Calculated properties

When cubic HOSc (space group F-43m) is calculated with HSE06, the calculated least direct gap is 5.00 eV.
When orthorhombic MoO6RbV (space group Pnma) is calculated with r2SCAN, the formation energy is -2.33 eV/atom.
When orthorhombic Li4NaSb4 (space group Immm) is calculated with r²SCAN+rVV10, the least plasma energy over polarisations is 3.09 eV, the share of sunlight that a flat surface absorbs is 37 %, the plasmonic quality −ε1/ε2 at 555 nm is 0.91, the reflectance at 555 nm is 58 %, the transmittance of daylight through a film 10 nm thick is 41 % and the contrast of the reflectance between polarisations at 555 nm is 81 points.
We ran r2SCAN on hexagonal Ba5Ga5Sn (space group P-6m2) and found that its formation energy is -0.60 eV/atom.
When Hg2CdTe2I2 (space group I212121) (temperature: 300) is calculated with r²SCAN+rVV10, the share of the heat-carrying phonons' scattering that is by four-phonon collisions at 300 K by the Boltzmann equation in r2SCAN is 35 % and the free path beyond which half of the heat is carried at 300 K by the Boltzmann equation in r2SCAN is 9.6 nm.
When HfZrN2 (space group R-3m) is calculated with r2SCAN, the density is 10.44 g/cm³, the energy above competing phases is 50 meV/atom, the cohesive energy is 7.33 eV/atom and the states at Fermi level is 0.31 per eV per atom.
When cubic Ca2CoH6 (space group Fm-3m) is calculated with r2SCAN, the largest atomic moment is 0.50 μB, the magnetisation is 0.00 T, the size of the spin polarisation at Fermi level is 0.0 % and the lead of parallel spins over the best other order is -28 meV per magnetic atom.
We ran PBEsol on rhombohedral gallium oxyhydroxide (GaO(OH)) (space group R3m) and found that its volume is 8.7 Å³/atom. Experimentally, GaO(OH) (Pnma) has a volume of 8.22 Å³/atom (293 K, diffraction).